crystal	symmetry	system	method	remark	theoretical VBM–CBM gap [eV]	expt.
trigonal KCdSbCl6(11-20) surface	P312	3.4-Å-thick slab	PBEsol	-	2.45	-
monoclinic BaAl2O4	P2_1/m	-	PBEsol	-	3.64	BaAl2O4 (P63): band gap = 5.8 eV (approximate)
ZrIr2In	I4/mmm	(100) surface, 4.3 Å film	HSE12s+SOC	-	0.00	-
KNbO3	R-3	-	M08-SO	-	8.74	-
cubic TiPd2In(110) surface	Fm-3m	9.0-Å-thick slab	HSE06	-	0.00	-
cubic U3ReO12	Im-3m	-	HSE06	doubtful	0.00	-
tetragonal TiTaMoAl	P4mm	-	PBEsol	-	0.00	-
Ba2Mg6Sn3	P-62m	(10-10) surface, 7.6 Å film	r²SCAN	-	0.00	-
TaPt	Pmma	(110) surface, 8.7 Å film	HSE06	-	0.00	bulk TaPt (phase not stated): band gap = 0 eV (a metal, no gap)
BaV2O6	C2/m	(010) surface, 7.5 Å film	HISS	-	5.30	-
rhombohedral Ti3Mo2(0001) surface	R-3m	4.6-Å-thick slab	HSE12s	-	0.00	-
Ir3PtAl4	P4/mmm	(110) surface, 6.2 Å film	HSE06	-	0.00	-
tetragonal Zr4AlAs(101) surface	P4/mcc	8.4-Å-thick slab	PBEsol	-	0.00	-
wolframite-type GaTaO4(010) surface	-	5.6-Å-thick slab	HSE06	doubtful: the cells may differ in a second way, such as a distortion that only some of them made, so their differences needn't come from the stated change	5.34	bulk GaTaO4 (P2/c): band gap = 4.61 eV (powder, diffuse reflectance)
tetragonal NbRh4Al5	P4/mmm	-	HISS	-	0.00	-
tetragonal RbNa2SbO4(100) surface	I-42m	14.9-Å-thick slab	PBEsol	-	2.34	-
tetragonal ordered Mg0.5Cd0.25Zn0.25Se	I-42m	-	HISS	-	3.07	-
cubic Nb6IrAu	Pm-3	-	HSE06	-	0.00	-
hexagonal YMnC2(11-20) surface	P6_3/mmc	5.0-Å-thick slab	HSE06	-	0.00	-
tetragonal ordered W0.1Mo0.9(110) surface	P4/mmm	6.6-Å-thick slab	r²SCAN+SOC	-	0.00	-
cubic Cs2RbAsF6	Fm-3m	-	r²SCAN+rVV10	-	4.85	-
monoclinic Ga5AlP4As2(010) surface	Cm	5.8-Å-thick slab	HSE06	-	1.07	-
Ni2GaP	-	film with its surfaces parallel to the (010) planes, ≈8-Å-thick layer with the outermost P substituted by As, indices in the ordered crystal's lattice basis	HSE06	-	0.00	-
tetragonal Ba5Mg(110) surface	P4/mmm	12.3-Å-thick slab	HSE06	-	0.00	-
Al	R-3m	-	HISS	-	0.00	Al (phase not stated): band gap = 0 eV (a metal, no gap)
orthorhombic ordered In0.4Al0.4Ga0.2As0.8Sb0.2	Imm2	-	B1WC	-	1.24	-
monoclinic Pb4Se3	C2/m	-	HSE06	-	0.00	-
tetragonal Ta3Mo4Cr(110) surface	P4/mmm	8.9-Å-thick slab	HSE06	-	0.00	-
Nb2VC2	-	film with its surfaces parallel to the (001) planes, ≈11-Å-thick layer with the outermost V substituted by Cr, indices in the ordered crystal's lattice basis	HSE06	-	0.00	-
Au7Ag2In2	C2/m	-	HSE06	-	0.00	-
triclinic RuP3(001) surface	P-1	10.9-Å-thick slab	r²SCAN+D3(BJ)	-	0.00	-
tetragonal TiCoAl(100) surface	I4mm	8.5-Å-thick slab	HISS	-	0.00	-